1. tetragonal Cu2TiSc (P4/mmm, tetragonal), -3.6% biaxial strain parallel to (001): r2SCAN magnetic moment per atom 0.20 Bohr magnetons per atom
2. hexagonal ZrN (zirconium nitride) (P63/mmc, hexagonal), uniaxial [1-100] strain of -3%: PW91 lowest Γ-point phonon frequency excluding acoustic modes (imaginary reported as negative) 169.9 cm-1
3. tr3-calcium disilicide, +1.2% biaxial strain parallel to (0001): PBEsol strain along the (0001) plane normal -0.477 %
4. α-tin monoxide (P4/nmm, tetragonal): vdW-DF (remark: doubtful: it relaxed to a cell whose proportions differ from the given one's by over 8%) computed bandgap 1.12 eV; vs measured: band gap 0.7 eV (indirect, optical absorption)
5. monoclinic ZrTiO4 (zirconium titanate) (Cm, monoclinic), +1% biaxial strain parallel to (001): PBEsol average volume per atom 13.4 Å3/atom
6. cubic TiO2 (titanium dioxide) (Fd-3m, cubic), (001) biaxial strain, ε∥ = +2.4%, ε⊥ = 0: PBE electron band mass 0.98 m_0; vs measured: unstrained TiO2 (anatase, I41/amd): electron mass 1 m_e (approximate)
7. GaAlB2N4 (Pmm2): r²SCAN+D3(BJ) electron band mass 0.48 m_0
8. orthorhombic SnCa (Cmcm, orthorhombic): TPSS (remark: doubtful) average Fermi velocity 3.981 10⁵ m/s
9. rhombohedral Hg3Mg2SeTe4 (R3m, rhombohedral): HSE03 computed bandgap 0.00 eV
10. double perovskite AgCs2AsCl6, uniaxial [001] strain of -1.2%: SCAN computed bandgap 1.44 eV
11. rhombohedral GaBP2 (R3m, rhombohedral): WC (remark: doubtful: the gap is so narrow that the bands may be inverted) electron band mass 0.31 m_0
12. vanadium aluminum carbide MAX phase, -2% biaxial strain parallel to (0001): SCAN average DOS within approximately ±0.2 eV of the Fermi level 0.498 states/eV per atom
13. rock salt lead selenide: HSE06 computed bandgap 0.71 eV; vs measured: band gap 0.27 eV (approximate)
14. trigonal ZnHgSSe (P3m1, trigonal): PBEsol lattice parameter along the a axis 4.065 angstrom, unit-cell parameter c 13.37 angstrom, ρ 6.543 g/cm3, mean nearest-neighbour (NN) spacing 2.444 angstrom
15. cubic K2WCl6 (potassium hexachlorotungstate(IV)) (Fm-3m, cubic): LDA average DOS within approximately ±0.2 eV of the Fermi level 1.042 states/eV per atom
16. cubic NbN (niobium nitride) (Fm-3m, cubic): PBE average DOS within approximately ±0.2 eV of the Fermi level 0.460 states/eV per atom, average Fermi velocity 8.423 10⁵ m/s, Hill shear modulus 135.3 GPa, Young's modulus E in the Hill approximation 354.7 GPa, elastic stiffness constant C11 678.7 GPa, elastic stiffness constant C12 130.0 GPa; vs measured: shear modulus 165 GPa (Voigt average of elastic constants measured by neutron scattering), Young's modulus 360 GPa (cubic, 298 K), C11 608 GPa (295 K, neutron scattering), C12 134 GPa (295 K, neutron scattering)
17. La3Pt3Sb4 (I-43d), on the lattice of La3Pt3Bi4: r2SCAN average DOS within approximately ±0.4 eV of the Fermi level 0.796 states/eV per atom
18. Al2AsSb (P3m1): PBE+D3 elastic stiffness constant C13 27.32 GPa, elastic stiffness constant C33 130.5 GPa, elastic stiffness constant C44 27.31 GPa
19. tetragonal Hf3BC2 (I4/mmm, tetragonal), 4 GPa: PBE average volume per atom 12.8 Å3/atom
20. tetragonal strontium magnesium tungstate: r2SCAN electron band mass 1.20 m_0
21. tetragonal CdO (cadmium oxide) (P42/mnm, tetragonal): r2SCAN Hill shear modulus 12.13 GPa, Young's modulus E in the Hill approximation 34.83 GPa, elastic stiffness constant C11 89.21 GPa, elastic stiffness constant C12 82.45 GPa, elastic stiffness constant C13 102.5 GPa
22. rhombohedral Mo2Ta2O11 (R-3m, rhombohedral), uniaxial [11-20] strain of +2.25%: PBE+D3(BJ) (remark: doubtful) hole effective mass (harmonic mean over directions) 2.460 m_0
23. LiNbCl6 (R-3), -2.4% uniaxial strain along [0001]: PBEsol lattice parameter along the a axis 6.202 angstrom, unit-cell parameter c 16.34 angstrom, ρ 2.860 g/cm3, mean nearest-neighbour (NN) spacing 2.374 angstrom, minimum first-shell coordination distance d_min of Nb 2.350 angstrom, longest Nb bond length in the first coordination shell 2.350 angstrom
24. C3Si7 (I-4m2): PET-OMat-S (machine-learned potential) lowest Γ-point phonon frequency excluding acoustic modes (imaginary reported as negative) -568.2 cm-1
25. orthorhombic Co2CaO4 (Pmmn, orthorhombic): r2SCAN lattice parameter along the a axis 5.651 angstrom, unit-cell edge length b 10.77 angstrom, unit-cell parameter c 4.901 angstrom, ρ 4.942 g/cm3, mean nearest-neighbour (NN) spacing 1.951 angstrom
26. B2 AlPd (Pm-3m), -1.6% uniaxial strain along [110]: MEAM (force field) lowest Γ-point phonon frequency excluding acoustic modes (imaginary reported as negative) 248.2 cm-1
27. MoSSe (P-6m2), -0.5% uniaxial strain along [0001]: PBE+D3(BJ) lattice parameter along the a axis 3.210 angstrom, unit-cell parameter c 12.32 angstrom, ρ 6.250 g/cm3, mean nearest-neighbour (NN) spacing 2.463 angstrom, minimum first-shell coordination distance d_min of S 2.413 angstrom, longest S bond length in the first coordination shell 2.413 angstrom
28. Pt2Ni3Cu5 (C2/m), -1.5% uniaxial strain along [100]: EAM (force field) average volume per atom 11.5 Å3/atom
29. orthorhombic CuSbF4 (Cmmm, orthorhombic): PET-MAD-S 1.6 (machine-learned potential) (remark: without LO-TO splitting) top zone-centre optical mode 413 cm-1
30. Mo2Ru2CP3 (P3m1): PET-MAD-S 1.6 (machine-learned potential) formation energy per atom -0.22 eV atom⁻¹
31. rhombohedral NbMoCN (R3m, rhombohedral): SevenNet-l3i5 (machine-learned potential) average volume per atom 10.9 Å3/atom
32. MoSn3S8 (R-3m), +2% biaxial strain in the (0001) plane, other dimensions held: PBE average DOS within approximately ±0.4 eV of the Fermi level 0.485 states/eV per atom, energy difference ΔE with respect to the unstrained lattice 4.234 meV atom⁻¹, average in-plane normal stress (+ tensile, − compressive) 1.389 GPa